Computed values

BaAu5 [P6/mmm, No. 191] was studied in DFT (LDA), where its enthalpy of formation equals -0.45 eV/atom.

Within PET-OMat-S (machine-learned potential), Hf2TiCN2 [P-3m1, No. 164] is found to have an enthalpy of formation of -1.53 eV/atom.

Within PET-MAD-S 1.6 (machine-learned potential), TaWCu2 [Fm-3m, No. 225] is found to have an enthalpy of formation of 0.45 eV/atom.

Within DFT-PBE, TiWAlC [P63mc, No. 186] is found to have an enthalpy of formation of -0.50 eV/atom.

Within DFT-PBE, Sr4SO3 [Pm-3m] is found to have an enthalpy of formation of -2.39 eV/atom.

zinc blende ZnS [F-43m, No. 216] was studied in DFT (r2SCAN), where its enthalpy of formation equals -0.98 eV/atom. Experimentally, it has a formation enthalpy of -205.98 kJ/mol (298 K, more stable of two crystalline forms).

Within MS2, HfSiC2 [P3m1] (remark: doubtful: it includes the strain energy of another functional's geometry) is found to have an enthalpy of formation of 0.01 eV/atom.

Within PET-OMAD-S (machine-learned potential), TiAl2Ru3 [P4/mmm, No. 123] is found to have an enthalpy of formation of -0.71 eV/atom.

half-Heusler ZrCoBi was studied in PET-OMat-S (machine-learned potential), where its enthalpy of formation equals -0.42 eV/atom.

Within DFT-PBEsol, CuTlTe2 [I-42d, No. 122] is found to have an enthalpy of formation of -0.08 eV/atom. In experiments on CuTlTe2 (phase not stated), the formation enthalpy is -72.6 kJ/mol (298 K, EMF).

CuAuSn [I4/mmm] was studied in r2SCAN+rVV10 (remark: doubtful: it includes the strain energy of another functional's geometry), where its enthalpy of formation equals -0.10 eV/atom.

TiSi [Fm-3m, No. 225] was studied in DFT-PBE, where its enthalpy of formation equals -0.44 eV/atom. In the lab, TiSi (Pnma) shows a formation enthalpy of -145 kJ/mol, or -0.752 eV/atom (direct reaction calorimetry).

LaRhSi3 [I4mm, No. 107] was studied in DFT (r2SCAN), where its enthalpy of formation equals -0.87 eV/atom.

ordered Ta1.5Nb0.5C [P3m1, No. 156] was studied in DFT-PBEsol, where its enthalpy of formation equals -0.64 eV/atom.

Ti2HfCN2 [I4/mmm, No. 139] was studied in DFT (r2SCAN), where its enthalpy of formation equals -1.61 eV/atom.

Within PET-OMat-S (machine-learned potential), W5Ti3 [R32, No. 155] is found to have an enthalpy of formation of 0.04 eV/atom.